Simulation summary

| crystal | space group | system | expt. | functional | remark | result |
|---|---|---|---|---|---|---|
| K4Si23 | Pm-3n, cubic | - | Debye temperature = 577 K (type-I clathrate) | DFT-HSE06 | - | Debye temperature 593 K |
| GdCd4O(BO3)3 | Cm | - | - | DFT-r2SCAN | - | unit-cell parameter a 7.941 angstrom; lattice constant b 15.716 angstrom; cell length c 3.538 angstrom; interaxial angle β 100.10 degrees |
| rock-salt CrN | Fm-3m | - | CrN (Fm-3m): highest zone-centre phonon = 403 cm⁻¹ (film, 300 K, far-infrared ellipsometry) | revPBE+D3 | without LO-TO splitting | highest phonon wavenumber at q = 0 (without LO–TO splitting) 559 cm-1 |
| triclinic thallium antimony sulfide | - | based on the r²SCAN-rVV10 crystal structure | band gap = 1.67 eV (direct) | HISS | - | computed bandgap energy 2.08 eV |